Formula & Symmetry & Theory & Remark & Highest phonon wavenumber at q = 0 (without LO–TO splitting) [cm⁻¹] & experiment \\
\hline
rhombohedral LiMgNbO$_{6}$Ti & R3 & r2SCANh & without LO-TO splitting & 795 & - \\
PbCu2SiSe4 & P3121 & r2SCANh & without LO-TO splitting & 425 & - \\
O$_{7}$Y$_{2}$Zr$_{2}$ pyrochlore & - & r²SCAN & without LO-TO splitting & 778 & - \\
LiZnAlAs2 & P-4m2 & HSEsol & without LO-TO splitting & 405 & - \\
monoclinic GaO$_{9}$V$_{3}$ & C2/c & r²SCAN & without LO-TO splitting & 1043 & - \\
wurtzite ZnTe & P63mc & HSEsol & without LO-TO splitting & 184 & ZnTe (F-43m): highest zone-centre phonon 176.8 cm⁻¹ (inelastic neutron scattering at room temperature) \\
trigonal N$_{6}$TiZn$_{3}$Zr$_{2}$ & P31m & r2SCANh & without LO-TO splitting & 706 & - \\
CsSmSiS4 & No. 19 & HSEsol & without LO-TO splitting & 579 & - \\
orthorhombic NbO$_{5}$P & Pna2$_{1}$ & r²SCAN & without LO-TO splitting & 1153 & - \\
monoclinic O$_{6}$PoTi$_{2}$ & C2/c & r2SCANh & without LO-TO splitting & 825 & - \\
orthorhombic C$_{3}$Mg$_{2}$ & Pnnm & r2SCANh & without LO-TO splitting & 1767 & - \\
trigonal BaNbO$_{6}$Ta & P3 & r2SCANh & without LO-TO splitting & 789 & - \\
trigonal ordered Sc$_{0.1}$Al$_{0.9}$N & P3m1 & r²SCAN & without LO-TO splitting & 904 & - \\
rhombohedral PtS$_{2}$ & R-3m & HSE06+D3 & without LO-TO splitting & 365 & PtS2 (P-3m1): highest zone-centre phonon 343 cm⁻¹ (film, Raman) \\
monoclinic Gd$_{2}$O$_{3}$ & C2/m & r²SCAN & without LO-TO splitting & 602 & Gd2O3 (Ia-3): highest zone-centre phonon 569 cm⁻¹ (powder, Raman) \\
rhombohedral C$_{2}$N$_{2}$O$_{2}$Sr & R3c & r2SCANh & without LO-TO splitting & 1601 & - \\